First-principles data

compound	space group	system	method	remark	result	experimental value
Sr3Zn3BiAs2H3	R3	at 2.5 GPa	PBEsol+U	-	volume 18 Å³ per atom	-
SnCu6TeSe4S4	Imm2, no. 44	-	optB88-vdW	-	formation energy -0.2 eV per atom	-
intermetallic MoZrCrRu	P4mm, no. 99	-	r2SCAN meta-GGA	-	formation energy 0.0 eV per atom	-
intermetallic TiAgSn	F-43m, no. 216	-	r2SCAN meta-GGA	not the ground state	density of states within about 0.2 eV of the Fermi level 1.314 states/eV per atom; mean Fermi velocity 1.228 10⁵ m/s; spin polarisation near the Fermi level 84.33 %; largest spin moment on one atom 0.840 μB; Drude plasma energy (mean over directions) 2.023 eV; resistivity times mean free path, ρλ (mean over directions) 25.64 10⁻¹⁶ Ω m²	-
Ge3SiO8	Pmmm, no. 47	-	DFT (PBEsol)	-	volume 9 Å³ per atom	-
RhAu	I41/amd	-	r2SCAN meta-GGA	-	volume 16 Å³ per atom	-
Hf4NbMoC6	C2/m	-	DFT (PBEsol)	-	transverse speed of sound in a polycrystal 4.229 km/s; elastic Debye temperature 614.0 K	-
beryllium zinc selenide (Be3ZnSe4)	P-43m, no. 215	at 12 GPa	DFT-LDA	-	volume 16 Å³ per atom	-
LiB	P63/mmc	-	PBEsol+SOC	-	lowest optical phonon at the zone centre (negative if imaginary) 106.7 cm⁻¹	-
Ru2Ir	P-6m2	-	r2SCAN meta-GGA	-	density 15.90 g/cm³; mean distance to the nearest neighbour 2.649 Å; lattice constant a 2.713 Å; lattice constant c 12.92 Å; mean distance from the Ir site to its 12 nearest neighbours 2.697 Å	-
GaB3N4	P-43m, no. 215	-	DFT (PBEsol)	-	hole mass (harmonic mean over directions) 0.681 m_e; shear modulus (Hill average) 239.9 GPa; Young's modulus (Hill average) 574.2 GPa; highest zone-centre vibration of the computed cell 1012 cm⁻¹; energy of mixing from GaN and BN in the F-43m structure 327.6 meV/atom; Poisson's ratio (Hill average) 0.197	-
MgGeSb2O8	C2/m, no. 12	-	DD-RSH-CAM	-	calculated smallest direct gap 4.173 eV	-
InBSb2	P-4m2	-	DFT (PBEsol)	-	density of states within about 0.2 eV of the Fermi level 0.146 states/eV per atom; shear modulus (Hill average) 24.41 GPa; Young's modulus (Hill average) 64.84 GPa; elastic constant C11 88.81 GPa; elastic constant C12 52.00 GPa; elastic constant C13 46.52 GPa	-
In4PAs2Sb	R3m, no. 160	-	r2SCAN meta-GGA	doubtful	lattice thermal conductivity along the c axis at 300 K 10.35 W/(m K)	-
cobalt rhodium oxide (Co3RhO8)	R-3m, no. 166	-	rVV10	-	density of states within about 0.4 eV of the Fermi level 0.895 states/eV per atom; spin polarisation near the Fermi level -29.96 %; largest spin moment on one atom 0.466 μB	-
Ga5NP4	R3m, no. 160	-	HSE06 hybrid DFT	-	volume 19 Å³ per atom	-
orthorhombic copper zinc silicon sulfide	-	+1.5% biaxial strain in the (001) plane	DFT (PBEsol)	-	volume 18 Å³ per atom	unstrained Cu2ZnSiS4 (Pmn21): volume = 18.26 Å³/atom (296 K, diffraction)
TiWVC3	P3m1	-0.5% biaxial strain in the (10-10) plane	PET-OMAD-S (machine-learned potential)	-	energy relative to the unstrained cell 0.792 meV/atom; mean in-plane stress, positive in tension -2.581 GPa	-
B3P2Sb	Imm2, no. 44	-	r2SCAN meta-GGA	-	volume 14 Å³ per atom	-
intermetallic AgInSn	Cm, no. 8	-	DFT (PBEsol)	-	volume 23 Å³ per atom	-
strontium zinc oxide (Sr5ZnO6)	C2/m, no. 12	-	HSE06 hybrid DFT	-	calculated smallest direct gap 4.243 eV	-
lithium thioindate (LiInS2)	P-3m1, no. 164	-	DFT (PBEsol)	without LO-TO splitting	highest zone-center phonon frequency 346 cm⁻¹	LiInS2 (Pna21): highest zone-centre phonon = 400 cm⁻¹ (at room temperature, by infrared reflectivity, on a single crystal)
rubidium lithium thorium oxide (Rb2Li2ThO4)	C2/m, no. 12	+2.25% biaxial strain in the (010) plane	MACE-MPA-0 (machine-learned potential)	-	energy relative to the unstrained cell 5.720 meV/atom; mean in-plane stress, positive in tension 2.278 GPa	-
NbZrS3Te	P3m1	-	HSE06+D3(BJ)	-	formation energy -1.3 eV per atom	-
Ga2Ag2S3Te	C2, no. 5	+1.5% biaxial strain in the (010) plane	AM05	-	energy relative to the unstrained cell 1.954 meV/atom; mean in-plane stress, positive in tension 0.947 GPa	-
intermetallic MgScCu2	Immm, no. 71	-	HSE06 hybrid DFT	-	density of states within about 0.4 eV of the Fermi level 0.540 states/eV per atom	-
Nb2TaCN2	Amm2, no. 38	-	DFT (PBEsol)	-	lowest optical phonon at the zone centre (negative if imaginary) 185.7 cm⁻¹; electron-phonon coupling constant λ 0.286; electrons' mean free path at 300 K 6.792 nm	-
magnesium cadmium lead phosphide (MgCdPb2P4)	I-4, no. 82	-	r2SCAN meta-GGA	-	formation energy -0.1 eV per atom	-
MoSeTe	P-3m1, no. 164	-	rVV10	-	lowest optical phonon at the zone centre (negative if imaginary) 20.67 cm⁻¹	-
barium calcium chloride (Ba2CaCl6)	P-62m, no. 189	on the lattice of Ba2SrCl6	DFT (PBEsol)	without LO-TO splitting	highest zone-center phonon frequency 225 cm⁻¹	-
NaCaLaBr6	P3	-	evGW@r2SCAN	-	calculated smallest direct gap 7.110 eV	-
SbGa3N2As2	P3m1, no. 156	-	r2SCAN meta-GGA	-	volume 17 Å³ per atom	-